First-principles data

Ge2 Hf1 O8 Zr1 (space group P2, No. 3), (100) plane strained biaxially by +0.5% | DFT (r2SCAN) | longest Hf–neighbour distance in the first coordination sphere: 2.079 angstrom | strain perpendicular to the (100) plane: -0.582 %
BaAl2HfO6 (space group P4/mmm), at 7.5 GPa | DFT (PBE) | volume: 10 Å³ per atom
intermetallic FePt3 (space group P4/mmm, No. 123), at a pressure of 4.5 GPa | PW91 | magnetization M: 0.0 μ_B/atom [measured: Fe0.25Pt0.75 (alloy, Fm-3m) at ambient pressure: saturation moment per atom 0.94 μB (4.2 K, magnetization)]
Ge1 Si2 (space group P3m1, No. 156), +2% strain along the [0001] axis, no transverse cell relaxation | GFN1-xTB (tight binding) | hole conductivity effective mass (directional harmonic mean): 0.246 m_e | energy relative to the unstrained structure: 4.066 meV/atom | uniaxial stress (+ tensile, − compressive): 2.811 GPa
In2SbBi (space group R3m) | MACE-MPA-0 (machine-learned potential) (remark: without LO-TO splitting) | top zone-centre optical mode: 162 1/cm
O4 Te3 (space group Pmmm, No. 47), at a pressure of 2 GPa | PBE+D3 | volume: 22 Å³ per atom
CsLuNiO3 (space group Imm2) | DFT-LDA (remark: doubtful: the average over energy may be far from the value at the Fermi level itself, and can even change the other way) | average DOS within approximately ±0.2 eV of the Fermi level: 0.236 states/eV per atom
Al3 As4 In4 P3 (space group R3m, No. 160), (0001) plane strained biaxially by -0.5% | DFT (PBE) | energy relative to the unstrained structure: 0.519 meV/atom | mean in-plane stress σ_∥ (positive = tensile): -0.660 GPa
yttrium gadolinium oxide YGdO3 (space group P3m1, No. 156), ε_[1-100] = +1%, uniaxial | PET-OMat-S+D3(BJ) (machine-learned potential) | volume: 14 Å³ per atom
scandium gallium oxide ScGaO3 (space group C2/m, No. 12) | DFT (r2SCAN) | calculated VBM–CBM gap: 4.1 eV
zirconium niobium nitride ZrNbN2 (space group I4_1/amd, No. 141), (001) plane strained biaxially by +3% | DFT-LDA | density of states at the Fermi energy: 0.459 states/eV per atom | mean in-plane stress σ_∥ (positive = tensile): 18.70 GPa
rubidium potassium bromide RbK5Br6 (space group C2/m, No. 12) | DFT (PBE) | calculated minimum direct energy gap: 4.478 eV
niobium titanium oxide NbTi3O8 (space group C222, No. 21), (001) plane strained biaxially by +1% | MACE-MPA-0 (machine-learned potential) | volume: 12 Å³ per atom
intermetallic MoNi3 (space group Pmmn, No. 59), constrained to the NbNi3 lattice | DFT (r2SCAN) | average DOS within approximately ±0.2 eV of the Fermi level: 0.794 states/eV per atom
magnesium cadmium selenide MgCdSe2 (space group R3m, No. 160) | DFT (PBEsol) | volume: 27 Å³ per atom
BiSi2NbO8 (space group I-4m2) | DFT (r2SCAN) | calculated VBM–CBM gap: 1.2 eV
intermetallic Pd5Pb3 (space group Pbam, No. 55) | PET-OMat-S (machine-learned potential) (remark: without LO-TO splitting) | top zone-centre optical mode: 167 1/cm
beta-Fe2PO5, at a pressure of 5 GPa | SevenNet-l3i5 (machine-learned potential) | volume: 11 Å³ per atom [measured: Fe2PO5 (I41/amd) at ambient pressure: volume 11.08 Å³/atom (293 K, diffraction)]
Ge3 S1 Se4 Sn2 (space group Cm, No. 8) | DFT-LDA (remark: doubtful: the gap is so narrow that the bands may be crossed or inverted) | calculated VBM–CBM gap: 0.1 eV
cadmium tin oxide CdSnO3 (space group C2/m, No. 12) | DFT (PBE) | calculated minimum direct energy gap: 0.551 eV [measured: CdSnO3 (Pnma): band gap 3.0 eV (powder)]
ilmenite-type MgSnO3 | r²SCAN+rVV10 | E_form: -2.4 eV atom⁻¹
tetrataenite (NiFe), (001) plane strained biaxially by -0.75% | DFT (PBEsol) | volume: 11 Å³ per atom [measured: unstrained NiFe (P4/mmm): volume 11.49 Å³/atom (diffraction)]
intermetallic NbRuCoAl (space group P4mm, No. 99), ε_[001] = -1%, uniaxial | SevenNet-0 (machine-learned potential) (remark: doubtful: it relaxed to a cell whose proportions differ from the given one's by over 8%; without LO-TO splitting) | top zone-centre optical mode: 317 1/cm
insoluble anhydrite (CaSO4), -4.5% biaxial strain parallel to (010), zero out-of-plane strain | DFT (PBEsol) | total (electronic + ionic) dielectric constant: 7 [measured: unstrained CaSO4 (anhydrite, Cmcm): static permittivity 6.5]